Simulation summary

zirconium titanium selenide ZrTi2Se6 in R-3, rhombohedral, (0001) in-plane biaxial strain of +1.5%
functional: r2SCAN+D3(BJ)
wavenumber of the lowest-lying optical phonon at the Brillouin zone centre (negative if imaginary): 69.32 cm⁻¹

ilmenite nickel titanate in R-3, rhombohedral
functional: HSE06
remark: not the ground state
volume: 10.0 Å^3/atom
experiment: volume = 10.11 Å³/atom (diffraction)

Li2TlAsO4 in I-42m, tetragonal
functional: PBEsol
K0: 60 GPa

Mg2Hg2SeTe3 in P3m1, trigonal
functional: PBEsol
single-crystal elastic constant C44: 9.73 GPa
polycrystalline Poisson's ratio ν (Hill average): 0.367
polycrystalline longitudinal elastic wave velocity vl: 3.096 km/s
transverse wave speed cT in a polycrystalline solid: 1.420 km/s
θD^el: 149.3 K

SnGeSe4 in C2, -3% uniaxial strain along [100]
functional: HSE06
calculated energy gap: 2.42 eV

C11b Ti2Pd, (100) in-plane biaxial strain of -1.5%
functional: r2SCAN
remark: without LO-TO splitting
highest Γ-point phonon frequency: 326 cm⁻¹

In2Ga4Te3SSe2 in Cm, monoclinic
functional: r2SCAN+D3(BJ)
hole conductivity effective mass (directional harmonic mean): 0.762 m0
maximum zone-centre phonon frequency ω_max of the modelled cell: 299.3 cm⁻¹
ΔH_mix relative to InGa2Te2Se (Cm) and InGa2S2Se (Cm): 17.29 meV per atom

Cd2GeS4 in I-4, tetragonal
functional: r2SCAN
volume: 23.9 Å^3/atom

Mg2YPd2 in I4/mmm, on the lattice of Mg2YNi2
functional: r2SCAN+SOC
density of states within about 0.2 eV of the Fermi energy: 0.454 states/eV per atom

V-Au compound VAu2 in I4/mmm, tetragonal
functional: PBEsol
remark: not the ground state
density of states within about 0.2 eV of the Fermi energy: 1.136 states/eV per atom
⟨vF⟩: 2.056 10⁵ m/s
spin polarization near EF: 74.20 %
maximum spin magnetic moment on a single atom: 1.552 μ_B

Al2NP in Pmc21, orthorhombic, (010) in-plane biaxial strain of -2%
functional: r2SCAN
volume: 14.3 Å^3/atom

Ta-Ru-Pt-Ni compound TaRuPtNi in Pmmm, orthorhombic
functional: BEEF-vdW
density of states within about 0.2 eV of the Fermi energy: 0.822 states/eV per atom
⟨vF⟩: 2.677 10⁵ m/s

Al-Ni-Pt compound AlNiPt2 in P4/mmm, tetragonal
functional: optB86b-vdW
remark: doubtful: the cell and its end members may not have kept one structure
ΔH_mix relative to NiPt (P4/mmm) and AlPt (P4/mmm): -160.5 meV per atom

sodium thallium indium bromide Na2TlInBr4 in P2/m, monoclinic, uniaxial [100] strain of -1.5%
functional: PBEsol
wavenumber of the lowest-lying optical phonon at the Brillouin zone centre (negative if imaginary): 26.88 cm⁻¹

cesium indium fluoride Cs4InF5 in I4, tetragonal
functional: r2SCAN
electron band mass: 0.95 m0

Zn2OS in I-42d, tetragonal
functional: HISS
volume: 15.2 Å^3/atom

KCo2P2 in I4/mmm
functional: RPA@r2SCAN
remark: doubtful: it includes the strain energy of another functional's geometry
formation enthalpy: -0.49 eV atom⁻¹

indium(I) sulfide (In2S) in Cmcm, orthorhombic, (001) biaxial strain, ε∥ = -4.5%, ε⊥ = 0
functional: HSE06
calculated energy gap: 0.00 eV

chromium aluminum silicide Cr6AlSi in P4/mmm, tetragonal
functional: r2SCAN
remark: doubtful
net magnetization: 0.62 μB/atom

Mg5SSe4 in Immm, orthorhombic
functional: PET-OMAD-S (machine-learned potential)
K0: 65 GPa

LiRhSe2 in R3m
functional: PBEsol+DMFT
largest long-lived d-shell local moment in the paramagnetic state: 0.000 μ_B
maximum instantaneous local moment of a d shell: 1.161 μ_B

AgGa5S4Se4 in P-42m, tetragonal
functional: r2SCAN
electron band mass: 0.21 m0

Cd5OS4 in I-4m2, tetragonal
functional: HSE06
formation enthalpy: -0.80 eV atom⁻¹

Zr3HfCN3 in I4mm, tetragonal
functional: AM05
density of states within about 0.2 eV of the Fermi energy: 0.277 states/eV per atom

Sc-Hf-Zr-Ir compound Sc3HfZr2Ir6 in C2/m, monoclinic
functional: r2SCAN
ρ: 13.31 g/cm3
mean distance to the closest neighbouring atom: 2.810 Å
unit cell dimension a: 8.852 Å
b-axis lattice constant: 6.994 Å
c-axis length: 7.003 Å
cell angle beta (conventional cell): 108.4 deg

yttrium iridium silicide YIrSi3 in I4mm, tetragonal
functional: rev-vdW-DF2
density of states within about 0.2 eV of the Fermi energy: 0.274 states/eV per atom

K2SCl4Br2 in I4/m
functional: PET-OMAD-S (machine-learned potential)
single-crystal elastic constant C44: 3.04 GPa
polycrystalline Poisson's ratio ν (Hill average): 0.325
polycrystalline longitudinal elastic wave velocity vl: 2.655 km/s
transverse wave speed cT in a polycrystalline solid: 1.351 km/s
θD^el: 151.3 K

NiPtBi2 in P-3m1
functional: HSE06
remark: without LO-TO splitting
highest Γ-point phonon frequency: 207 cm⁻¹

WMo5 in Cmmm
functional: EAM (force field)
wavenumber of the lowest-lying optical phonon at the Brillouin zone centre (negative if imaginary): 124.6 cm⁻¹

Ta-W compound TaW3 in P4/mmm, tetragonal
functional: AM05
volume: 16.1 Å^3/atom

SnB2TiO6 in R-3
functional: revTPSS
volume: 11.2 Å^3/atom

Mn-Fe-Co-Ni compound Mn6FeCoNi4 in I4/mmm, tetragonal
functional: optB86b-vdW
remark: doubtful: it includes the strain energy of another functional's geometry
formation enthalpy: 0.05 eV atom⁻¹